{"compound": "BiRh3O6", "space_group": "C2/m, #12", "method": "DFT-r2SCAN", "atomic volume [Å3/atom]": 13.2}
{"compound": "TmZrPtAgSn2", "space_group": "R3m", "method": "r²SCAN+rVV10", "atomic volume [Å3/atom]": 22.5}
{"compound": "BiMnO(PO4)", "space_group": "P-1, #2", "method": "r²SCAN+U", "atomic volume [Å3/atom]": 13.2, "experiment": "BiMnO(PO4) (P21/c): volume = 13.35 Å³/atom (diffraction)"}
{"compound": "In3SnO6", "space_group": "C2, #5", "system": "spin polarization neglected", "method": "r²SCAN+rVV10", "atomic volume [Å3/atom]": 13.3}
{"compound": "Be6Si5O12", "space_group": "I-43m, #217", "method": "DFT-PBEsol", "atomic volume [Å3/atom]": 9.9}
{"compound": "TaNb2N4", "space_group": "I4/mmm, #139", "method": "DFT-PBEsol", "atomic volume [Å3/atom]": 11.1}
{"compound": "SrPtH4", "space_group": "C2/c, #15", "method": "r²SCAN+rVV10", "atomic volume [Å3/atom]": 12.0}
{"compound": "Cr4SiB4", "space_group": "Immm, #71", "method": "DFT-r2SCAN", "atomic volume [Å3/atom]": 8.6}
{"compound": "Re4Co3Ru", "space_group": "P-6m2, #187", "method": "DFT-r2SCAN", "atomic volume [Å3/atom]": 13.2}
{"compound": "Ba2MgSb2O8", "space_group": "C2/m, #12", "method": "DFT-r2SCAN", "atomic volume [Å3/atom]": 15.7}
{"compound": "CuSbTe2", "space_group": "Cmc21", "method": "r²SCAN+rVV10", "atomic volume [Å3/atom]": 29.4}
{"compound": "NaLuF4", "space_group": "P3", "method": "DFT-r2SCAN", "atomic volume [Å3/atom]": 11.6}
{"compound": "Al2SnO5", "space_group": "Cm", "method": "DFT-r2SCAN", "atomic volume [Å3/atom]": 12.2}
{"compound": "TlLaSe2", "space_group": "Fd-3m, #227", "method": "r²SCAN+rVV10", "atomic volume [Å3/atom]": 31.5}
{"compound": "Ti4VC5", "space_group": "I4/m, #87", "method": "DFT-r2SCAN", "atomic volume [Å3/atom]": 9.8}
{"compound": "KZr5N6", "space_group": "R-3m, #166", "method": "DFT-r2SCAN", "atomic volume [Å3/atom]": 13.1}
{"compound": "HfNb14O33", "space_group": "P-4m2, #115", "method": "DFT-r2SCAN", "atomic volume [Å3/atom]": 13.1}
{"compound": "KNbS2", "space_group": "P63/mmc, #194", "method": "r²SCANh", "atomic volume [Å3/atom]": 20.0, "experiment": "volume = 19.65 Å³/atom (diffraction)"}
{"compound": "CuFeSe2 (copper iron selenide)", "space_group": "P-4m2, #115", "method": "HSEsol", "atomic volume [Å3/atom]": 20.9, "experiment": "CuFeSe2 (P-42c): volume = 21.12 Å³/atom (diffraction)"}
{"compound": "Ca2Sn3O8", "space_group": "R-3m, #166", "method": "DFT-r2SCAN", "atomic volume [Å3/atom]": 13.9}
{"compound": "Ca4AcIr", "space_group": "I4/m, #87", "method": "DFT-r2SCAN", "atomic volume [Å3/atom]": 39.2}
{"compound": "Li3CuS8", "space_group": "P21/c, #14", "method": "DFT-r2SCAN", "atomic volume [Å3/atom]": 17.7}
{"compound": "GdB3O6 (gadolinium metaborate)", "space_group": "P-1, #2", "method": "DFT-r2SCAN", "atomic volume [Å3/atom]": 11.4, "experiment": "GdB3O6 (C2/c): volume = 9.81 Å³/atom (diffraction)"}
{"compound": "Na2Nd2TbTe2Se3", "space_group": "R3m", "method": "DFT-r2SCAN", "atomic volume [Å3/atom]": 28.8}